* KSrRhH6 (F-43m), +2% biaxial strain in the (110) plane: PET-OMAD-S (machine-learned potential) volume 13 Å³ per atom
* La3Sb2Te (P-3m1): TM density of states within about 0.2 eV of the Fermi level 0.354 states/eV per atom
* PbN3Cl (P2_1/m): DFT (PBEsol) energy of formation -0.1 eV per atom
* Cs2TlPO4 (Imm2): DFT (r2SCAN) computed smallest direct gap 4.149 eV
* AlGdO3 (R-3c): DFT (PBEsol) volume 10 Å³ per atom [expt.: AlGdO3 (Pnma): volume = 10.38 Å³/atom (295 K, diffraction)]
* Al5P3As2 (Imm2): PET-MAD-S 1.6+D3(BJ) (machine-learned potential) lowest optical phonon at the zone centre (negative if imaginary) 88.18 cm⁻¹, mean lattice thermal conductivity at 300 K 45.50 W/(m K), mean lattice thermal conductivity at 300 K with a single isotope of each element 45.50 W/(m K)
* PbGaIO6 (P312), (0001) biaxial strain, ε = +1%: hybrid DFT (HSE06) computed smallest direct gap 3.331 eV
* VPbAsO6 (P312): DFT (PBEsol) elastic Debye temperature 385.2 K
* GeC (R-3m), (0001) biaxial strain, ε = -1%: PET-OMat-S (machine-learned potential) volume 12 Å³ per atom
* Ca3SrO4 (Pm-3m), (001) biaxial strain, ε = +1%: PBEsol+D3(BJ) (remark: without LO-TO splitting) top optical phonon 417 cm⁻¹
* CaNaAsO4 (I-4): DFT (PBEsol) static permittivity 5
* InZnLiSe3 (P1): sX-LDA computed band gap 2.1 eV
* Y2C (P6_3/mmc): DFT (r2SCAN) volume 23 Å³ per atom [expt.: Y2C (R-3m): volume = 22.71 Å³/atom (diffraction)]
* Al2W2S3O5 (P1): DFT (PBEsol) mean distance from S to its 3 nearest neighbours 2.334 Å
* AgCuBeGeS4 (I-4): MACE-MPA-0 (machine-learned potential) shear modulus (Hill average) 25.46 GPa, Young's modulus (Hill average) 68.07 GPa, elastic constant C11 89.01 GPa, elastic constant C12 58.55 GPa, elastic constant C13 58.09 GPa, elastic constant C33 98.46 GPa
* FeSi-type MnSi: AM05 density of states within about 0.2 eV of the Fermi level 0.734 states/eV per atom, spin polarisation near the Fermi level -39.20 %, largest spin moment on one atom 1.023 μB [expt.: ordered moment = 0.4 μB (cubic B20, for Mn, helimagnetic ordered state)]
* CuMo (Pmmn): WC density of states within about 0.2 eV of the Fermi level 0.633 states/eV per atom, mean Fermi velocity 4.065 10⁵ m/s
* tetragonal HfSrO3 (I4/mcm), (001) biaxial strain, ε = +3%: hybrid DFT (HSE06) computed band gap 5.6 eV [expt.: unstrained HfSrO3 (cubic perovskite, Pm-3m): band gap = 6.1 eV]
* AlBNP (P3m1), at 20 gigapascals: r²SCAN-L volume 10 Å³ per atom
* SrLaAu2P2 (P-3m1): SOGGA volume 22 Å³ per atom
* BiAlScLiO6 (R3): SOGGA mean electronic relative permittivity 5.188, long-wavelength refractive index (mean over directions) 2.278
* AlNiTa (P-6m2): DFT (PBEsol) lowest optical phonon at the zone centre (negative if imaginary) 76.90 cm⁻¹
* α-YC2, [110] axis strained by +2%, remaining dimensions unchanged: HISS density of states within about 0.2 eV of the Fermi level 0.218 states/eV per atom, mean Fermi velocity 10.69 10⁵ m/s, energy relative to the unstrained cell 3.569 meV/atom, uniaxial stress, positive in tension 4.012 GPa
* chalcopyrite ZnGeP2 (I-42d), -1% biaxial strain in the (001) plane: DFT (r2SCAN) energy relative to the unstrained cell 1.789 meV/atom, mean in-plane stress, positive in tension -1.462 GPa
* Al7As6Sb (R3m): DFT (r2SCAN) volume 24 Å³ per atom
* Zn5MgS4Te2 (Cm): r²SCAN+rVV10 mean electron mass 0.19 electron masses
* Zn2CuPd (Fm-3m): SevenNet-0 (machine-learned potential) (remark: without LO-TO splitting) top optical phonon 165 cm⁻¹
* SnCGeSi5 (Pmm2), sheared by +4.5% between the [001] and [010] axes: DFT (PBEsol) (remark: without LO-TO splitting) top optical phonon 672 cm⁻¹
* SrZrP2O8 (C2/m), on the lattice of SrZrAs2O8: PBE0+SOC computed smallest direct gap 6.443 eV
* SnGa2Te4 (C2/m), fixed Ga2GeTe4 cell: AM05 density of states within about 0.2 eV of the Fermi level 0.336 states/eV per atom
* ScCuTe2 (P-421m): GAM (remark: doubtful) mean electronic relative permittivity 14.59, long-wavelength refractive index (mean over directions) 3.820
* CuKH2 (I-42d): rev-vdW-DF2 computed smallest direct gap 2.498 eV